| formula | space group | case | functional | remark | result | observed |
|---|---|---|---|---|---|---|
| hexagonal MnCoGe | P63/mmc, no. 194 | -2.25% uniaxial strain along [11-20], other dimensions held | HISS | - | net magnetic moment 1.49 μB per atom | unstrained MnCoGe (P63/mmc): net moment 0.927 μB/atom |
| tetragonal Hf5MoNi4 | P4/mmm, no. 123 | on the lattice of Hf5MoRu4 | HISS | - | density of states within about 0.2 eV of the Fermi level 0.562 states/eV per atom | - |
| hexagonal N | P63/mmc, no. 194 | - | DD-PBE0 | - | reflectance at 589 nm 1.423 %; refractive index at 589 nm 1.271; extinction coefficient at 589 nm 0.000; refractive index at 193 nm 1.295; extinction coefficient at 193 nm 0.000 | N2 (solid): refractive index 1.22 (4 K) |
| orthorhombic BaCaMg4Sb4 | Cmme, no. 67 | - | LDA | - | calculated band gap 0.28 eV | - |
| wurtzite-derived Mg2PN3 | - | -2.4% biaxial strain in the (100) plane | HSE06 | - | lattice constant a 9.874 Å; lattice constant b 5.506 Å; lattice constant c 4.580 Å; density 3.244 g/cm³; mean distance to the nearest neighbour 1.764 Å; shortest distance from N to its first shell of neighbours 1.609 Å | Mg2PN3 (Cmc21): a = 9.759, b = 5.635, c = 4.743 Å (diffraction, on the paper's own axes) |
| tetragonal CuInSn | P42/mmc, no. 131 | - | PBEsol | - | density of states within about 0.4 eV of the Fermi level 0.334 states/eV per atom | - |
| trigonal PbMn2F6 | P-31m, no. 162 | - | PBEsol | - | formation energy -2.28 eV per atom | - |
| triclinic C5H10N10O2 | P-1, no. 2 | - | HSE06+D3(BJ) | - | calculated smallest direct gap 4.805 eV; hole mass (harmonic mean over directions) 4.125 m_e | - |
| hexagonal Zr2NiSbP | P63/mmc, no. 194 | +1.2% biaxial strain in the (0001) plane | r2SCAN | - | lattice constant a 3.887 Å; lattice constant c 14.19 Å; density 7.045 g/cm³; mean distance to the nearest neighbour 2.605 Å; shortest distance from Sb to its first shell of neighbours 2.905 Å; longest distance from Sb to its first shell of neighbours 2.905 Å | - |
| orthorhombic WAlSe4 | Pmmm, no. 47 | - | r2SCAN | - | density of states within about 0.4 eV of the Fermi level 0.520 states/eV per atom | - |
| triclinic Zn4Cd6SeSTe8 | P1, no. 1 | -0.5% biaxial strain in the (001) plane | r2SCAN | - | longest distance from S to its first shell of neighbours 2.595 Å; strain normal to the (001) plane 0.538 % | - |
| rhombohedral Ge2BiNbO6 | R3, no. 146 | - | r2SCAN+rVV10 | - | formation energy -1.75 eV per atom | - |
| tetragonal Ta2Ni3 | P4/nmm, no. 129 | -1% biaxial strain in the (001) plane | r2SCAN | - | strain normal to the (001) plane 0.902 % | - |
| triclinic C3H7PO2 | P-1, no. 2 | - | MACE-MPA-0 (machine-learned potential) | doubtful: it includes the strain energy of another functional's geometry | formation energy -0.46 eV per atom | - |
| tetragonal BaF2 | P4/nmm, no. 129 | -1% uniaxial strain along [110] | r2SCAN | - | volume 18.0 Å³ per atom | unstrained BaF2 (Fm-3m): volume 19.86 Å³/atom (diffraction) |
| Ge2S3H2 | R-3 | +1.5% biaxial strain in the (0001) plane | GW (G0W0@r2SCAN) | - | calculated band gap 4.65 eV | - |
| Sn3Si2GeN8 | Cm | - | vdW-DF-cx | - | mean electron effective mass 0.24 electron masses | - |
| tetragonal YbCo2Ga2 | I4/mmm, no. 139 | -3% biaxial strain in the (001) plane, other dimensions held | MACE-MPA-0 (machine-learned potential) | - | energy relative to the unstrained cell 18.68 meV/atom; mean in-plane stress, positive in tension -6.473 GPa | - |
| monoclinic Al3P2As | C2/m, no. 12 | C2/m order | HSE03 | - | calculated band gap 0.00 eV | - |
| tetragonal Mn2GeSe4 | I-42m, no. 121 | -2.4% uniaxial strain along [001], other dimensions held | HSE06 | - | calculated smallest direct gap 2.360 eV; largest spin moment on one atom 4.310 μB | - |
| orthorhombic Au3Ge | Pmmn, no. 59 | - | PBEsol | - | calculated band gap 0.00 eV | - |
| tetragonal KCuIn2Se4 | I-42m, no. 121 | - | r2SCAN | - | density 4.559 g/cm³; mean distance to the nearest neighbour 2.577 Å; lattice constant a 6.127 Å; lattice constant c 12.58 Å; mean distance from the K site to its 4 nearest neighbours 3.031 Å | - |
| tetragonal TaP | I41md, no. 109 | +1.6% uniaxial strain along [110] | LDA | - | volume 15.3 Å³ per atom | - |
| tetragonal HfVO4 | I41md, no. 109 | - | r2SCAN | - | lattice constant a 6.623 Å; lattice constant c 6.081 Å; density 7.307 g/cm³; mean distance to the nearest neighbour 1.938 Å; shortest distance from V to its first shell of neighbours 1.907 Å; longest distance from V to its first shell of neighbours 2.005 Å | - |